rigid-ion Morse (force field) predicts that Zr3GeO8 [I-42m] (+1.6% biaxial strain in the (001) plane) has an energy relative to the unstrained cell of 10.61 meV/atom and a mean in-plane stress, positive in tension of 9.303 GPa.
DFT (PBE) gives In4PSb3 [P3m1, no. 156] (using the In4AsSb3 cell parameters) a density of states within about 0.2 eV of the Fermi level of 0.052 states/eV per atom.
DFT (PBEsol) gives a 2D sheet of Sn2CO2 (in-plane strain: +6%, biaxial) a mean in-plane stress, positive in tension of 5.008 N/m.
DFT (PBEsol) gives LaSc3B4O12 [R32, no. 155] (using the LaFe3B4O12 cell parameters) a theoretical band gap of 4.62 eV.
AM05 predicts that InSc2AlN4 [P-4m2, no. 115] ((001) in-plane biaxial strain of +1.5%) has a theoretical band gap of 1.68 eV.
DFT-LDA gives Mo6NiS8 [R-3, no. 148] a magnetic moment of 0.01 μB/atom.
DFT (PBEsol) predicts that a sheet of GeBi2Te4 (+2% biaxial strain in its plane) (remark: doubtful) has an electron affinity of 5.14 eV.
DFT (PBEsol) gives L11 NiCu [R-3m] (at 2 GPa) a density of states at the Fermi level of 0.772 states/eV per atom and a mean Fermi velocity of 3.921 10⁵ m/s.
PET-OMat-S (machine-learned potential) gives Pb3Si3N8 [P-6, no. 174] a lowest optical phonon at the zone centre (negative if imaginary) of -156.5 cm⁻¹.
HSE06@PBE gives InPO4 [P3121] (+4.5% shear strain between [1-100] and [11-20]) a theoretical band gap of 4.97 eV. In the lab, unstrained InPO4 (orthorhombic, Cmcm) shows a band gap of 4.5 eV.
optB88-vdW gives ZrSe2 [P21/c, no. 14] a formation energy of -1.31 eV/atom.
DFT-LDA gives cubic CsTlCl3 [Fm-3m] a volume of 31.6 Å³/atom.
DFT (PBE) gives half-Heusler MgAuSn (P = 6 GPa) (remark: without LO-TO splitting) a highest zone-center phonon of 227 cm-1.
rev-vdW-DF2 predicts that Sr3ZrHfTiO9 [Amm2, no. 38] (P = 6 GPa) has a volume of 13.1 Å³/atom.
DFT (PBEsol) gives HfSi5N8 [Pm, no. 6] a theoretical smallest direct gap of 2.950 eV.
GW (G0W0 from PBE) gives cubic perovskite PbSnO3 [Pm-3m] a theoretical band gap of 2.06 eV. In the lab, PbSnO3 (Fd-3m) shows a band gap of 2.8 eV (powder, UV-vis diffuse reflectance).
DFT (PBE) predicts that Sn3C2Ge [I-4m2, no. 119] has a density of states within about 0.2 eV of the Fermi level of 0.314 states/eV per atom.
DFT (PBE) gives Ti [P6/mmm, no. 191] (+1% [11-20] uniaxial strain, lateral dimensions fixed) a lowest optical phonon at the zone centre (negative if imaginary) of 135.1 cm⁻¹.
DFT (r2SCAN) gives Pt4GeV [P-6m2, no. 187] ((0001) in-plane biaxial strain of -2.4%) (remark: doubtful: the average over energy may be far from the value at the Fermi level itself, and can even change the other way) a density of states within about 0.2 eV of the Fermi level of 0.799 states/eV per atom.
SCAN gives B2 AuMg (remark: without LO-TO splitting) a highest zone-center phonon of 214 cm-1.
DFT (PBEsol) predicts that SnSi4Ge5 [I-4m2, no. 119] (+2% [001] uniaxial strain, lateral dimensions fixed) has a mean distance to the nearest neighbour of 2.445 Å, a shortest distance from Ge to its first shell of neighbours of 2.421 Å and a longest distance from Ge to its first shell of neighbours of 2.601 Å.
DFT (r2SCAN) predicts that MgCr2O4 [I41/amd] (+1% biaxial strain in the (001) plane) has an electron effective mass of 0.92 m_e.
DFT (PBEsol) predicts that Ru2CoNi [R-3m, no. 166] ((11-20) in-plane biaxial strain of -2.4%) has a volume of 11.6 Å³/atom.
AM05 predicts that Ta2Ru2CN3 [C2/m, no. 12] has a density of states within about 0.2 eV of the Fermi level of 0.441 states/eV per atom.
DFT (PBEsol) gives DyNbS4 [I-4m2, no. 119] (P = 1 GPa) a spin polarisation near the Fermi level of -92.67 % and a largest spin moment on one atom of 4.785 μB.
PET-MAD-S 1.6+D3(BJ) (machine-learned potential) predicts that WMo2S6 [Cm] (+1.5% biaxial strain in the (001) plane) has a volume of 18.3 Å³/atom.
DFT (r2SCAN) gives Ga5BN4P2 [P3m1, no. 156] (using the Ga5BN4As2 cell parameters) a theoretical band gap of 0.00 eV.
DFT-LDA predicts that a sheet of CdO has a formation energy of -0.79 eV/atom.
DFT (PBE) predicts that TiSe2O6 [P21/c, no. 14] ((100) in-plane biaxial strain of +3%) has a volume of 15.8 Å³/atom. In the lab, unstrained TiSe2O6 (P21/c) shows a volume of 13.75 Å³/atom (diffraction).
SevenNet-0 (machine-learned potential) predicts that MgZn3O4 [P3m1, no. 156] has a volume of 12.4 Å³/atom.
GFN1-xTB (tight binding) predicts that Ge3SiC2 [P3m1, no. 156] (remark: without LO-TO splitting) has a highest zone-center phonon of 706 cm-1.
DFT (PBE) gives layered hexagonal AlN ((10-10) in-plane biaxial strain of -0.75%) (remark: without LO-TO splitting) a highest zone-center phonon of 680 cm-1. In experiments on AlN (F-43m), the highest zone-centre phonon is 646 cm⁻¹ (film, infrared spectroscopic ellipsometry).